Calculated properties

With HSEsol, we obtain for LaVI5O16 (space group P21/c) a formation energy of -0.99 eV per atom.

Calculations on EuCdGeS4 (space group Ama2) with r2SCAN meta-GGA yield a lattice constant a of 10.213 Å, a lattice constant b of 10.138 Å and a lattice constant c of 6.480 Å.

With BEEF-vdW, we obtain for Nb2CAs MAX phase (space group P63/mmc) a volume of 14.5 Å³ per atom.

With BLYP, we obtain for kotoite (Mg3(BO3)2) a theoretical band gap of 5.20 eV.

As measured, Cs2AgBiBr6 (Fm-3m) has a = 11.271 Å (double perovskite). Calculations on Cs2AgBiBr6 (space group Fm-3m) with HSE06+D3 yield a lattice constant a of 11.197 Å.

With DFT-LDA, we obtain for NiPS3 (space group C2/m) (remark: in its own antiferromagnetic order) a magnetic moment of 0.00 μB per atom.

With CAM-B3LYP, we obtain for Na3MoO4Cl (space group P4/nmm) (r2SCAN-optimized structure) a theoretical least direct gap of 9.12 eV.

With r2SCAN+D3, we obtain for ZrS3 (space group P21/m) (remark: the highest polar mode's) a TO phonon at Γ of 537 cm⁻¹.

When GaAs (F-43m) is measured, the shear modulus is 47 GPa (polycrystal, 298 K), the Young's modulus is 123 GPa, the Poisson's ratio is 0.25, the C11 is 118.1 GPa and the C12 is 53.8 GPa (cubic, single crystal). Calculations on GaAs with r2SCAN0 yield an isotropic shear modulus of 52.1 GPa, an isotropic Young's modulus of 128 GPa, an isotropic Poisson's ratio of 0.230, an elastic constant C11 of 128 GPa, an elastic constant C12 of 54.8 GPa and an elastic constant C13 of 54.8 GPa.

As measured, BiCdO2Cl (P21/m) has a volume of 18.65 Å³/atom (293 K, diffraction). Calculations on BiCdO2Cl (space group P21/m) with AM05 yield a volume of 19.9 Å³ per atom.

Experiment gives Sr2RuO4 (I4/mmm) a C33 of 257.2 GPa (tetragonal layered perovskite, single crystal, 4 K, resonant ultrasound spectroscopy), a C44 of 69.5 GPa (tetragonal layered perovskite, single crystal, 4 K, resonant ultrasound spectroscopy) and a C66 of 61.2 GPa (300 K, resonant ultrasound spectroscopy). With LAK, we obtain for layered perovskite Sr2RuO4 an elastic constant C33 of 243 GPa, an elastic constant C44 of 66.5 GPa and an elastic constant C66 of 57.1 GPa.

Experimentally, Co2B (I4/mcm) has an ordered moment of 0.8 μB (tetragonal CuAl2-type, for Co). With optB86b-vdW, we obtain for Co2B (space group I4/mcm) a spin moment of Co of 1.01 μB.

Calculations on rhombohedral TiF3 with DFT (PBE) yield a spin moment of Ti of 0.72 μB.

Calculations on Na3Sn2ClF6 (space group R-3c) with HSEsol yield a formation energy of -2.45 eV per atom.

Calculations on La3Si2 (space group P4/mbm) with HSE06+D3 yield a volume of 26.5 Å³ per atom.

In experiments on Bi2MnTe4 (R-3m), the ordered moment is 4.04 μB (for Mn, 10 K, neutron powder diffraction). With revPBE+D3, we obtain for Bi2MnTe4 (space group R-3m) (remark: D3 may have made this false) a spin moment of Mn of 4.16 μB.

In the lab, Zn2P2S6 (C2/m) shows a band gap of 3.5 eV. Calculations on Zn2P2S6 (space group C2/m) with r2SCANh yield a theoretical band gap of 3.17 eV.

In the lab, YMg (Pm-3m) shows a formation enthalpy of -25.2 kJ/mol (powder). With BLYP, we obtain for B2 YMg a formation energy of -0.10 eV per atom.

Measurements on As2O5 (P212121) find a volume of 12.07 Å³/atom (diffraction). Calculations on orthorhombic As2O5 with rev-vdW-DF2 yield a volume of 12.5 Å³ per atom.

With DFT (PBE), we obtain for BiTeI (space group P3m1) (remark: the highest polar mode's) a TO phonon at Γ of 145 cm⁻¹.

In experiments on Y3Sc2Al3O12 (Ia-3d), the band gap is 6.0 eV (garnet, 298 K). Calculations on Y3Sc2Al3O12 garnet (r2SCAN-optimized structure) with HSE06 hybrid DFT yield a theoretical least direct gap of 6.11 eV.

Calculations on KV2O4(IO3)3 (space group Ima2) with r2SCAN0 yield a formation energy of -1.20 eV per atom.

Experiment gives TiC (Fm-3m) a shear modulus of 186 GPa (face centered cubic), a Young's modulus of 460 GPa (cubic, ceramic, approximate), a Poisson's ratio of 0.19 (face centered cubic), a C11 of 500 GPa (NaCl structure) and a C12 of 113 GPa (NaCl structure). Calculations on B1 TiC with optB88-vdW yield an isotropic shear modulus of 182 GPa, an isotropic Young's modulus of 441 GPa, an isotropic Poisson's ratio of 0.211, an elastic constant C11 of 521 GPa, an elastic constant C12 of 120 GPa and an elastic constant C13 of 120 GPa.

Calculations on CuInTe2 (space group I-42d) with MS2 yield an elastic constant C33 of 67.5 GPa, an elastic constant C44 of 29.1 GPa and an elastic constant C66 of 29.6 GPa.

With revPBE+D3, we obtain for alpha-CuGaO2 a formation energy of -1.22 eV per atom.

Calculations on α-CaB4O7 with rVV10 yield a volume of 10.0 Å³ per atom.

As measured, KVO3 (Pbcm) has a refractive index of 1.72 (at 589 nm, least principal value) and a size of the birefringence of 0.142. With r2SCAN meta-GGA, we obtain for KVO3 (space group Pbcm) (remark: of the electrons alone, at long wavelengths) a refractive index of 1.77 and a birefringence of 0.126.

Experiment gives CuBr (F-43m) a bulk modulus of 36.6 GPa (powder, high-pressure neutron diffraction). With B3LYP, we obtain for γ-CuBr (space group F-43m) a bulk modulus of 36 GPa.

Experiment gives Nb4AlC3 (P63/mmc) a shear modulus of 127 GPa, a Young's modulus of 306 GPa (413 MAX phase) and a Poisson's ratio of 0.2 (413 MAX phase). Calculations on Nb4AlC3 MAX phase with r2SCAN0 yield an isotropic shear modulus of 166 GPa, an isotropic Young's modulus of 406 GPa, an isotropic Poisson's ratio of 0.222, an elastic constant C11 of 478 GPa, an elastic constant C12 of 131 GPa and an elastic constant C13 of 151 GPa.

With r2SCAN+U, we obtain for Tb3Fe5O12 (space group Ia-3d) a bulk modulus of 168 GPa.

Experimentally, Ti2GeC (P63/mmc) has a Debye temperature of 728 K (211 MAX phase, from elastic constants). Calculations on MAX-phase Ti2GeC with B3LYP yield a Debye temperature of 590 K.

Experimentally, NdN (Fm-3m) has a volume of 16.87 Å³/atom (diffraction). Calculations on NaCl-type NdN with vdW-DF-cx yield a volume of 16.8 Å³ per atom.